When Fe4Co5 (I4/mmm) is calculated with r²SCAN, the maximum magnetic moment on an individual atom is 2.96 Bohr magnetons, the magnetisation μ0M is 2.36 T, the absolute value of the spin polarization at EF is 58 % and the magnetic energy difference ΔE = E_other − EFM (lowest-energy other order) is 225 meV per magnetic atom.
We ran r²SCAN on Sr5Bi3 (P6_3/mcm) (remark: the magnetic order is undecided) and found that its maximum magnetic moment on an individual atom is 0.06 Bohr magnetons, its magnetisation μ0M is 0.04 T and its absolute value of the spin polarization at EF is 26 %.
We ran r²SCAN on Mn3Ga9Si (P6_3/mmc) and found that its maximum magnetic moment on an individual atom is 2.75 Bohr magnetons, its magnetisation μ0M is 0.00 T, its absolute value of the spin polarization at EF is 0.00 % and its magnetic energy difference ΔE = E_other − EFM (lowest-energy other order) is -72 meV per magnetic atom.
We ran r²SCAN on ScMn4P2 (P4_2/mnm) and found that its maximum magnetic moment on an individual atom is 2.71 Bohr magnetons, its magnetisation μ0M is 0.00 T, its absolute value of the spin polarization at EF is 0.00 % and its magnetic energy difference ΔE = E_other − EFM (lowest-energy other order) is -148 meV per magnetic atom.
Measurements on Li2CuW2O8 (P-1) find an ordered moment of 0.65 μB (for Cu, at 1.5 K, by neutron diffraction, on a polycrystal). We ran r2SCAN+U on Li2CuW2O8 (P-1) and found that its maximum magnetic moment on an individual atom is 0.69 Bohr magnetons, its magnetisation μ0M is 0.00 T and its magnetic energy difference ΔE = E_other − EFM (lowest-energy other order) is -2 meV per magnetic atom.
When Mg16Co15PtGe16 (I-42m) is calculated with r²SCAN, the maximum magnetic moment on an individual atom is 0.58 Bohr magnetons, the magnetisation μ0M is 0.00 T and the absolute value of the spin polarization at EF is 1 %.
We ran r2SCAN+rVV10 on Sc3S2 (P6_3mc) and found that its maximum magnetic moment on an individual atom is 0.26 Bohr magnetons, its magnetisation μ0M is 0.11 T, its absolute value of the spin polarization at EF is 27 % and its magnetic energy difference ΔE = E_other − EFM (lowest-energy other order) is 12 meV per magnetic atom.
When Bi7Cu16VO32 (C2) is calculated with r2SCAN+U (remark: the magnetic order is undecided), the maximum magnetic moment on an individual atom is 1.03 Bohr magnetons, the magnetisation μ0M is 0.11 T, the absolute value of the spin polarization at EF is 95 % and the magnetic energy difference ΔE = E_other − EFM (lowest-energy other order) is -3 meV per magnetic atom.
When Sr7Mg16CrP16 (C2/m) is calculated with r2SCANh, the maximum magnetic moment on an individual atom is 3.89 Bohr magnetons and the magnetisation μ0M is 0.05 T.
When GdClF2 (Cmcm) is calculated with r²SCAN (remark: the magnetic order is undecided), the maximum magnetic moment on an individual atom is 6.89 Bohr magnetons, the magnetisation μ0M is 1.24 T and the magnetic energy difference ΔE = E_other − EFM (lowest-energy other order) is 0.0 meV per magnetic atom.
When Ag2CuFeO4 (P2/m) is calculated with r2SCAN+U, the maximum magnetic moment on an individual atom is 3.73 Bohr magnetons, the magnetisation μ0M is 0.00 T, the absolute value of the spin polarization at EF is 0.00 % and the magnetic energy difference ΔE = E_other − EFM (lowest-energy other order) is -5.8 meV per magnetic atom.
When Al2VO5 (Cmcm) is calculated with HSE (remark: the magnetic order is undecided), the maximum magnetic moment on an individual atom is 0.77 Bohr magnetons, the magnetisation μ0M is 0.15 T and the magnetic energy difference ΔE = E_other − EFM (lowest-energy other order) is 0.0 meV per magnetic atom.